Simulation summary

| Compound | Symmetry | Theory | Remark | Highest zone-center phonon [cm-1] | expt. |
|---|---|---|---|---|---|
| hexagonal Se8 V1 W3 | #187 | r2SCAN+rVV10 | without LO-TO splitting | 361 | - |
| rhombohedral B6 Hf1 O18 Sr7 | #148 | DFT (r2SCAN) | without LO-TO splitting | 1364 | - |
| orthorhombic N3 Sc1 Ti2 | #71 | DFT (r2SCAN) | without LO-TO splitting | 608 | - |
| trigonal Cu1 F6 Ga1 Ni1 | #163 | r2SCAN+U | without LO-TO splitting | 504 | - |
| Sr2CoScAsO3 | P4/nmm | DFT (r2SCAN) | has imaginary modes; without LO-TO splitting | 653 | - |
| Cs2PdI2Cl4 | I4/mmm | r2SCAN+rVV10 | without LO-TO splitting | 336 | - |
| NiFeGaO4 | P4122 | r2SCAN+U | without LO-TO splitting | 721 | - |
| TlSmTe2 | R-3m | r2SCAN+rVV10 | without LO-TO splitting | 143 | - |
| CsCdP3O9 | Pnma | DFT (r2SCAN) | without LO-TO splitting | 1354 | - |
| Ta2O5 | Pbam | DFT (r2SCAN) | without LO-TO splitting | 1021 | - |
| TaB | Cmcm | DFT (r2SCAN) | without LO-TO splitting | 602 | - |
| orthorhombic Mg3 S2 Se1 | #71 | DFT (r2SCAN) | without LO-TO splitting | 281 | - |
| double perovskite Ca3TeO6 | - | DFT (r2SCAN) | without LO-TO splitting | 722 | - |
| Heusler Ru2VGa | - | DFT (r2SCAN) | without LO-TO splitting | 252 | - |
| tetragonal Mg1 Nb2 O6 | #136 | DFT (r2SCAN) | has imaginary modes; without LO-TO splitting | 864 | Mg1 Nb2 O6 (Pbcn): highest zone-centre phonon 906.8 cm⁻¹ (powder, doped, Raman) |
| orthorhombic Ca1 Ga1 S4 Sc1 | #74 | DFT (r2SCAN) | without LO-TO splitting | 377 | - |